First-principles data

Task: estimate the r2SCAN result for the sodium neptunium fluoride Na2NpF6 (space group #150).
Answer: mean atomic volume 12 Å³/atom

Q: What does r2SCAN give for RbNa3SnO3 (space group P21)?
A: The mean atomic volume is 21 Å³/atom.

Q: What does HSE06 give for HfZrI4 (space group P21/m)?
A: The mean atomic volume is 36 Å³/atom.

Task: estimate the r2SCAN+U result for Na2FeTeO6 (space group R3).
Answer: mean atomic volume 12 Å³/atom

Q: What does r2SCAN give for SrAgGe (space group R32)?
A: The mean atomic volume is 25 Å³/atom.

Q: What does r2SCAN give for cubic LaCuO3?
A: The mean atomic volume is 11 Å³/atom.
In the lab, LaCuO3 (P4/mmm) shows a volume of 11.59 Å³/atom (diffraction).

Task: estimate the r2SCANh result for K2Hg(NO3)4 (space group #114) (ISPIN = 1).
Answer: mean atomic volume 17 Å³/atom

Task: estimate the PBE result for Eu2H2Se (space group P-3m1).
Answer: mean atomic volume 20 Å³/atom

Q: What does vdW-DF3-opt2 give for the bismuth scandium gallium oxide Bi2ScGaO6 (space group #8)?
A: The mean atomic volume is 14 Å³/atom.

Q: What does r2SCAN+rVV10 give for CuScS2 (space group P3m1)?
A: The mean atomic volume is 18 Å³/atom.
In the lab, CuScS2 (P3m1) shows a volume of 18.40 Å³/atom (diffraction).

Q: What does r2SCAN give for intermetallic YMgNi2Ga2 (space group #191)?
A: The mean atomic volume is 16 Å³/atom.

Q: What does r2SCAN+rVV10 give for HgSb2O6 (space group P-31m)?
A: The mean atomic volume is 13 Å³/atom.

Q: What does r2SCAN give for MnFeIrO6 (space group P42nm)?
A: The mean atomic volume is 10 Å³/atom.

Task: estimate the r2SCAN result for the cesium rubidium oxide CsRb5O3 (space group #38).
Answer: mean atomic volume 25 Å³/atom

Task: estimate the r2SCAN result for EuTaO2N (space group #123).
Answer: mean atomic volume 13 Å³/atom

Task: estimate the r2SCAN+rVV10 result for RuOF2 (space group Cmc21).
Answer: mean atomic volume 12 Å³/atom

Q: What does r2SCAN+rVV10 give for the scandium indium iodide ScIn2I7 (space group #1)?
A: The mean atomic volume is 45 Å³/atom.

Task: estimate the r2SCAN+rVV10 result for BeAlAsTe (space group Pmn21).
Answer: mean atomic volume 23 Å³/atom

Task: estimate the r2SCAN result for the copper palladium platinum sulfide CuPdPtS3 (space group #44).
Answer: mean atomic volume 18 Å³/atom

Q: What does r2SCAN+rVV10 give for the aluminum iridium sulfide AlIrS3 (space group #161)?
A: The mean atomic volume is 17 Å³/atom.

Q: What does HSEsol give for the cesium thallium fluoride CsTl4F5 (space group #79)?
A: The mean atomic volume is 23 Å³/atom.

Q: What does r2SCAN give for K3SbS2F4 (space group #5)?
A: The mean atomic volume is 21 Å³/atom.

Q: What does r2SCAN give for the lithium copper sulfide Li2Cu5S5 (space group #160) (ISPIN = 1)?
A: The mean atomic volume is 16 Å³/atom.

Task: estimate the r2SCAN result for Co2(PO4)F (space group I41/amd).
Answer: mean atomic volume 11 Å³/atom

Task: estimate the PBE result for LaIrPtSnGe (space group P4/nmm).
Answer: mean atomic volume 21 Å³/atom

Task: estimate the r2SCAN+rVV10 result for Cs2HfBr4F2 (space group I4/mmm).
Answer: mean atomic volume 32 Å³/atom

Q: What does r2SCAN give for sodium trifluorocuprate (NaCuF3) (space group #15)?
A: The mean atomic volume is 12 Å³/atom.

Q: What does r2SCAN give for the lithium europium aluminum hydride LiEuAlH6 (space group #216)?
A: The mean atomic volume is 11 Å³/atom.

Task: estimate the r2SCAN+rVV10 result for Na3Ag4Te4 (space group P4mm).
Answer: mean atomic volume 26 Å³/atom

Task: estimate the r2SCAN+rVV10 result for IrTeBr (space group #164).
Answer: mean atomic volume 25 Å³/atom

Task: estimate the r2SCAN result for lithium metaborate (LiBO2) (space group #148).
Answer: mean atomic volume 10 Å³/atom
As measured, LiBO2 (P21/c) has a volume of 9.26 Å³/atom (diffraction).

Q: What does r2SCAN+U give for FeVO(AsO4) (space group #15)?
A: The mean atomic volume is 12 Å³/atom.